DFT results

r2SCAN gives Co3NiAs4 in Pm a V/N of 13.5 A^3/atom.
r2SCAN+rVV10 gives intermetallic Rb₂SnBi in Pbcm, orthorhombic a V/N of 39.8 A^3/atom.
Experiment gives C10H16CoO10 (P-1) a volume of 8.99 Å³/atom (293 K, diffraction). r2SCAN+U+rVV10 gives C₁₀H₁₆CoO₁₀ in P-1, triclinic a V/N of 8.4 A^3/atom.
r2SCAN+rVV10 gives intermetallic Ra₄Pd in P2/m, monoclinic a V/N of 57.9 A^3/atom.
r2SCAN predicts that SrTeF6 in C2/m has a V/N of 15.6 A^3/atom.
r2SCAN predicts that Ca28Ga11 in Imm2 has a V/N of 30.6 A^3/atom.
r2SCAN gives intermetallic TiNi₅Al₂ in I4/mmm, tetragonal a V/N of 11.6 A^3/atom.
r2SCAN predicts that intermetallic V₆CoPd in Pm-3, cubic has a V/N of 13.0 A^3/atom.
r2SCAN predicts that the barium beryllium hydride BaBe₂H₆ in C2/c, monoclinic has a V/N of 10.5 A^3/atom.
r2SCAN predicts that intermetallic HfGa₂Al in P4/mmm, tetragonal has a V/N of 16.7 A^3/atom.
r2SCAN+rVV10 gives the cesium rubidium potassium bromide Cs₄RbK₃Br₈ in R-3m, rhombohedral a V/N of 41.4 A^3/atom.
r2SCAN gives intermetallic Ti₂ZnAl₃ in Cmmm, orthorhombic a V/N of 15.5 A^3/atom.
r2SCAN gives intermetallic SrPdAgGa₂ in I-4m2, tetragonal a V/N of 20.9 A^3/atom.
r2SCAN+U gives the cesium neptunium bromide CsNpBr₆ in P-31c, trigonal a V/N of 42.0 A^3/atom.
r2SCAN gives intermetallic ZrFeNi₄ in F-43m, cubic a V/N of 12.5 A^3/atom.
r2SCAN predicts that the rubidium palladium uranium sulfide RbPdU₂S₄ in Cmcm, orthorhombic has a V/N of 24.5 A^3/atom.
r2SCAN+U gives Ca2CrF6 in P21/c a V/N of 16.3 A^3/atom.
r2SCAN predicts that Fe5CoPt2 in I4/mmm has a V/N of 13.0 A^3/atom.
r2SCAN gives the calcium iridium oxide Ca₂Ir₃O₈ in C2/m, monoclinic a V/N of 13.0 A^3/atom.
r2SCAN predicts that TiV2Ir in P42/mmc has a V/N of 14.1 A^3/atom.
r2SCAN gives intermetallic La₅RuIr₂ in Cm, monoclinic a V/N of 31.5 A^3/atom.
r2SCAN predicts that intermetallic Pd₅Pt₆Al in Immm, orthorhombic has a V/N of 14.9 A^3/atom.
r2SCAN predicts that intermetallic Ca₅Au₂Zn in I4/mcm, tetragonal has a V/N of 28.5 A^3/atom.
r2SCAN predicts that the strontium calcium tin nitride Sr₅Ca₂Sn₃N₂ in Cmmm, orthorhombic has a V/N of 27.8 A^3/atom.
r2SCAN predicts that the europium magnesium germanide EuMgGe in Pnma, orthorhombic has a V/N of 24.3 A^3/atom.
r2SCAN+rVV10 predicts that the rubidium copper manganese telluride Rb₂Cu₂MnTe₄ in C2/m, monoclinic has a V/N of 29.6 A^3/atom.
r2SCAN gives intermetallic BaY₂In₂ in P4/mbm, tetragonal a V/N of 31.0 A^3/atom.
r2SCAN+rVV10 predicts that intermetallic Ba₂SrIn₂Bi₄ in C2/m, monoclinic has a V/N of 36.0 A^3/atom.
r2SCAN+rVV10 gives the cesium calcium tin bromide Cs₄CaSn₃Br₁₂ in Im-3m, cubic a V/N of 38.2 A^3/atom.
r2SCAN predicts that intermetallic Pr₂Cr₃Co₁₄ in R-3m, rhombohedral has a V/N of 13.5 A^3/atom.
r2SCAN gives BiGaAl2O6 in C2/c a V/N of 12.6 A^3/atom.
r2SCAN+U gives Mn2WO5 in C2/c a V/N of 11.9 A^3/atom.